Simulation summary

## double perovskite TaAlCa<sub>2</sub>O<sub>6</sub>
r2SCAN meta-GGA results
net magnetic moment μ: 0.00 μB/atom

## CuVTi [P4/nmm]
r2SCAN meta-GGA results
formation energy per atom: -0.10 eV/atom

## SbSiTe3 [R-3]
derived from perturbation theory for the dielectric response (r2SCAN) results
largest principal refractive index: 4.28
mean Born effective charge Z* of antimony: 5.25 e

## Nb3C2 [Fddd], (103) surface
r2SCAN meta-GGA results
γ<sub>surf</sub>: 2.18 J m-2

## cubic perovskite BaNbO3 [Pm-3m]
r2SCAN meta-GGA results
optical transmission window width above the lowest-energy plasmon: 0.57 eV
energy width of the hyperbolic regime: 0.00 eV
chroma C*: 77
lightness index L*: 49
CIELAB a*: 69
CIE b*: 33

## tricalcium tungstate [R-3], temperature: 300
Boltzmann equation in PET-MAD, on a structure that the potential relaxed and DFT didn't results
relative coherence contribution to the lattice thermal conductivity at room temperature (BTE, machine-learned potential): 7.14 %
4ph share of the total scattering rate of heat-carrying phonons at room temperature (phonon BTE with an ML potential): 3.3 %
phonon MFP at 50% of cumulative κ<sub>L</sub> at room temperature from the Boltzmann transport equation with an MLIP: 54.1 nm
a-axis lattice thermal conductivity at room temperature (BTE, machine-learned potential): 6.40 W/m-K
lattice thermal conductivity along the b axis at room temperature from the Boltzmann transport equation with a machine-learning potential: 6.40 W/m-K
κ<sub>L</sub> along c at room temperature (MLIP-BTE): 6.17 W/m-K

## aragonite (calcium carbonate), (101) surface plane
r2SCAN meta-GGA results
γ<sub>surf</sub>: 0.56 J m-2
measured: CaCO3 (R-3c): surface energy 0.23 J/m² (single crystal, (101) face, low temperature, cleavage)

## indium titanate [Pnma]
r2SCAN, without spin-orbit coupling, over all directions results
conduction-band effective mass: 0.32 mₑ

## alpha-Ga<sub>4</sub>GeO<sub>8</sub> [C2/m]
r2SCAN meta-GGA results
net magnetic moment μ: 0.00 μB/atom

## Tl2SeBr4 [I4/mmm]
HSEsol, of the electrons alone, at long wavelengths results
birefringence: 0.298
n: 2.154

## β-NaFeO2-type LGSe
strained cells' levels (r2SCAN, without spin-orbit coupling) results
CBM deformation potential E<sub>def</sub>: 3.5 eV

## Bi<sub>2</sub>Mn<sub>2</sub>Ba<sub>2</sub>O [P6<sub>3</sub>/mmc]
r2SCAN+rVV10 results
volume per atom: 28.3 Å³/atom
measured: volume 28.68 Å³/atom (diffraction)